{"formula": "Ni4HfP2", "sg": "P4_2/mnm", "xc": "r²SCAN", "unit-cell parameter a [Å]": 6.871, "unit-cell edge length c [Å]": 3.533, "crystallographic density Dx [g/cc]": 9.463, "average nearest-neighbor distance [Å]": 2.294, "shortest interatomic distance [Å]": 2.221}
{"formula": "In3Te4", "sg": "R-3m", "case": "scandium replacing indium (ScIn) (site 1 of 2), 8.33% Sc substitution", "xc": "r2SCAN+rVV10", "unit-cell parameter a [Å]": 4.273, "unit-cell edge length c [Å]": 41.36, "avg. dopant–NN distance (6 neighbors) [Å]": 2.962, "volumetric strain based on volume per atom [%]": 0.461}
{"formula": "monoclinic Ga2S3", "sg": "Cc", "case": "Re substituting for Ga (site 2 of 2), 1 in 12", "xc": "r²SCAN", "unit-cell parameter a [Å]": 11.28, "cell parameter along the b axis [Å]": 6.474, "unit-cell edge length c [Å]": 7.096, "volumetric strain based on volume per atom [%]": 0.721}
{"formula": "SnMnS4", "case": "2D sheet", "xc": "HSE", "unit-cell parameter a [Å]": 3.548, "cell parameter along the b axis [Å]": 6.124, "thickness t measured between outermost atomic centres [Å]": 2.816}
{"formula": "Al8PdTi2", "sg": "P4/mmm", "xc": "r²SCAN", "unit-cell parameter a [Å]": 4.068, "unit-cell edge length c [Å]": 10.63}
{"formula": "Mo4W5", "sg": "C2/m", "xc": "r²SCAN", "unit-cell parameter a [Å]": 9.994, "cell parameter along the b axis [Å]": 3.159, "unit-cell edge length c [Å]": 9.487, "crystallographic density Dx [g/cc]": 15.23, "average nearest-neighbor distance [Å]": 2.735, "conventional-cell β [°]": 108.5}
{"formula": "InGa3AlP5", "sg": "Imm2", "case": "As substituting for P (site 3 of 5), 10% As", "xc": "HSE", "unit-cell parameter a [Å]": 3.938, "cell parameter along the b axis [Å]": 3.934, "unit-cell edge length c [Å]": 27.96, "avg. dopant–NN distance (4 neighbors) [Å]": 2.509, "volumetric strain based on volume per atom [%]": 1.092}
{"formula": "NaC2O2", "sg": "P2_1/c", "xc": "HSE", "unit-cell parameter a [Å]": 3.519, "cell parameter along the b axis [Å]": 6.868, "unit-cell edge length c [Å]": 10.41, "conventional-cell β [°]": 92.28, "measured": "a = 3.493, b = 6.815, c = 10.352 Å (295 K, X-ray powder diffraction, on the paper's own axes)"}
{"formula": "Co3Ru3MoW", "sg": "P-6m2", "case": "nickel replacing ruthenium (NiRu), substituted fraction x = 1/9", "xc": "r²SCAN", "unit-cell parameter a [Å]": 5.273, "unit-cell edge length c [Å]": 4.178, "avg. dopant–NN distance (12 neighbors) [Å]": 2.595, "volumetric strain based on volume per atom [%]": -1.184}
{"formula": "CrTa2Se4Te2", "sg": "P3m1", "case": "bismuth replacing tantalum (BiTa) (site 1 of 2), substituted fraction x = 1/8", "xc": "rVV10", "unit-cell parameter a [Å]": 3.603, "unit-cell edge length c [Å]": 20.39, "avg. dopant–NN distance (6 neighbors) [Å]": 2.883}
{"formula": "YIr4B4", "sg": "P42/n", "xc": "r²SCAN", "unit-cell parameter a [Å]": 7.604, "unit-cell edge length c [Å]": 3.962, "measured": "a = 7.547, c = 3.98 Å (NdCo4B4 type, X-ray diffraction)"}
{"formula": "cinnabar-type HgSe", "sg": "P3221", "case": "Mo substituting for Hg, 1 in 12", "xc": "r2SCAN+rVV10", "unit-cell parameter a [Å]": 4.178, "unit-cell edge length c [Å]": 9.920, "avg. dopant–NN distance (2 neighbors) [Å]": 2.592, "volumetric strain based on volume per atom [%]": -2.866}
{"formula": "Sn3Ge5", "sg": "Fmm2", "case": "antimony replacing germanium (SbGe) (site 2 of 3), substituted fraction x = 1/20", "xc": "r²SCAN", "unit-cell parameter a [Å]": 8.605, "cell parameter along the b axis [Å]": 8.564, "unit-cell edge length c [Å]": 12.10, "avg. dopant–NN distance (4 neighbors) [Å]": 2.777, "volumetric strain based on volume per atom [%]": 2.215}
{"formula": "Ti5Si3O", "sg": "P63/mcm", "case": "Zr substituting for Ti (8-fold site), 10% Zr", "xc": "r²SCAN", "unit-cell parameter a [Å]": 7.459, "unit-cell edge length c [Å]": 5.206, "avg. dopant–NN distance (8 neighbors) [Å]": 2.657, "volumetric strain based on volume per atom [%]": 3.048}
{"formula": "MoCa6O8", "sg": "I4/mmm", "case": "copper replacing calcium (CuCa), substituted fraction x = 1/12", "xc": "GGA-PBEsol", "unit-cell parameter a [Å]": 6.664, "unit-cell edge length c [Å]": 9.238, "avg. dopant–NN distance (6 neighbors) [Å]": 2.373, "volumetric strain based on volume per atom [%]": -1.196}
{"formula": "C54 titanium digermanide", "xc": "r²SCAN", "unit-cell parameter a [Å]": 5.044, "cell parameter along the b axis [Å]": 8.623, "unit-cell edge length c [Å]": 8.737, "crystallographic density Dx [g/cc]": 6.752, "average nearest-neighbor distance [Å]": 2.618, "shortest interatomic distance [Å]": 2.618, "measured": "a = 8.618, b = 5.037, c = 8.796 Å (powder XRD, on the paper's own axes), density = 6.69 g/cm³ (TiSi2 type, X-ray)"}
{"formula": "NbTiBa2O6", "sg": "Fm-3m", "case": "platinum replacing titanium (PtTi), substituted fraction x = 1/4", "xc": "GGA-PBEsol", "unit-cell parameter a [Å]": 8.083, "avg. dopant–NN distance (6 neighbors) [Å]": 2.108, "volumetric strain based on volume per atom [%]": 1.406}
{"formula": "Zn6Ir3Mg2", "sg": "C2/m", "xc": "r²SCAN", "unit-cell parameter a [Å]": 8.869, "cell parameter along the b axis [Å]": 3.710, "unit-cell edge length c [Å]": 9.743, "crystallographic density Dx [g/cc]": 10.81, "average nearest-neighbor distance [Å]": 2.618, "conventional-cell β [°]": 102.8}
{"formula": "Sc5Si2Bi", "sg": "Fmmm", "case": "antimony replacing silicon (SbSi), substituted fraction x = 1/8", "xc": "r²SCAN", "unit-cell parameter a [Å]": 10.33, "cell parameter along the b axis [Å]": 10.52, "unit-cell edge length c [Å]": 12.72, "avg. dopant–NN distance (9 neighbors) [Å]": 2.945, "volumetric strain based on volume per atom [%]": 1.348}
{"formula": "CoSn2", "sg": "I4/mcm", "xc": "r²SCAN", "unit-cell parameter a [Å]": 6.305, "unit-cell edge length c [Å]": 5.437, "measured": "a = 6.35, c = 5.44 Å (C16)"}
{"formula": "Co7Hf4Ge6", "sg": "Im-3m", "case": "arsenic replacing cobalt (AsCo) (6-fold site), substituted fraction x = 1/14", "xc": "r²SCAN", "unit-cell parameter a [Å]": 7.924, "avg. dopant–NN distance (6 neighbors) [Å]": 2.625, "volumetric strain based on volume per atom [%]": 5.668}
{"formula": "fergusonite lanthanum orthoniobate", "case": "iron replacing niobium (FeNb), substituted fraction x = 1/4", "xc": "GGA-PBEsol", "remark": "doubtful: the cells may differ in a second way, such as a distortion that only some of them made, so their differences needn't come from the stated change", "unit-cell parameter a [Å]": 7.260, "cell parameter along the b axis [Å]": 11.48, "unit-cell edge length c [Å]": 5.150, "volumetric strain based on volume per atom [%]": -2.163}
{"formula": "epsilon-tricobalt nitride", "xc": "r²SCAN", "unit-cell parameter a [Å]": 4.534, "unit-cell edge length c [Å]": 4.276}
{"formula": "Pd13Al9", "sg": "P-3m1", "case": "Sn substituting for Al (site 1 of 3), 1 in 18", "xc": "r²SCAN", "unit-cell parameter a [Å]": 8.388, "unit-cell edge length c [Å]": 5.421, "avg. dopant–NN distance (8 neighbors) [Å]": 2.720, "volumetric strain based on volume per atom [%]": 1.024}